DFT results

La3Sn [Pm-3m] by DFT (PBE) → volume 32.1 Å³ per atom [measured: volume = 33.65 Å³/atom (diffraction)]
PdPtTe3 [R-3m] by vdW-DF3-opt2 → net magnetic moment 0.00 μB per atom
tetragonal Ga2Zn2CuV [P4/mmm, no. 123] by r2SCAN meta-GGA → net magnetic moment 0.07 μB per atom
trigonal MnNiI [P-3m1, no. 164] by r²SCAN+rVV10 → density 6.12 g/cm³, cohesive energy 3.53 eV/atom, states at Fermi level 0.328 per eV per atom
CaGeF6 [Pna21] by r2SCAN meta-GGA → static dielectric constant 5.4
tetragonal FeCo2NiSe4 [I-4, no. 82], transition: Curie by PBE linear response, Monte Carlo → Curie temperature by linear response 387 K
rhombohedral CsSbF6 [R-3, no. 148] by PBE0 → volume 29.4 Å³ per atom
Ho5O5Br3Cl2 [C2/m] by r²SCAN+rVV10 → volume 19.9 Å³ per atom
orthorhombic TiB4 [Cmcm, no. 63] by DFT (PBE) → formation energy -0.52 eV per atom
orthorhombic AuHo [Cmcm, no. 63] by DFT (PBE) → volume 23.7 Å³ per atom [measured: AuHo (Pm-3m): volume = 22.20 Å³/atom (diffraction)]
rhombohedral Pd4Na2As2Cl [R-3m, no. 166] by r2SCAN meta-GGA → net magnetic moment 0.00 μB per atom
tetragonal Sn4RuNa [I4/mcm, no. 140] by r2SCAN meta-GGA → formation energy -0.10 eV per atom
Ti4GaAs [I422] by r2SCAN meta-GGA → formation energy -0.64 eV per atom
TcO(SO4) [Cmc21] by r2SCAN meta-GGA → formation energy -1.45 eV per atom
Mg2MnH7 [P-42m] by r2SCAN meta-GGA → volume 7.3 Å³ per atom
triclinic V8LiO16 [P1, no. 1] by r²SCAN+U → density 4.64 g/cm³, energy above competing phases 39 meV/atom
orthorhombic ReSrO3 [Imma, no. 74] by BEEF-vdW → density 8.29 g/cm³
tetragonal BeFeMnSi [I-4m2, no. 119] by r2SCAN meta-GGA → bulk modulus 182 GPa
hexagonal AlAsO3 [P6_322, no. 182] by HSE06 hybrid DFT → calculated band gap 4.98 eV
GeH3Br [Cmc21] by r²SCAN+D4 → volume 17.6 Å³ per atom
Ag2TeCl6 [P-31m] by r2SCAN meta-GGA → electronic permittivity by r2SCAN 5.99
orthorhombic FeBrCl2 [Pnnm, no. 58] by r²SCAN+rVV10 → volume 22.6 Å³ per atom
hexagonal Al3RhSc2 [P6_3/mmc, no. 194] by r2SCAN meta-GGA → density 4.42 g/cm³, energy above competing phases -30 meV/atom, cohesive energy 4.86 eV/atom, states at Fermi level 0.32 per eV per atom
orthorhombic SbSeBr [Pnma, no. 62] by HSE06 with spin-orbit coupling → calculated band gap 1.82 eV [measured: band gap = 1.84 eV (SbSI type)]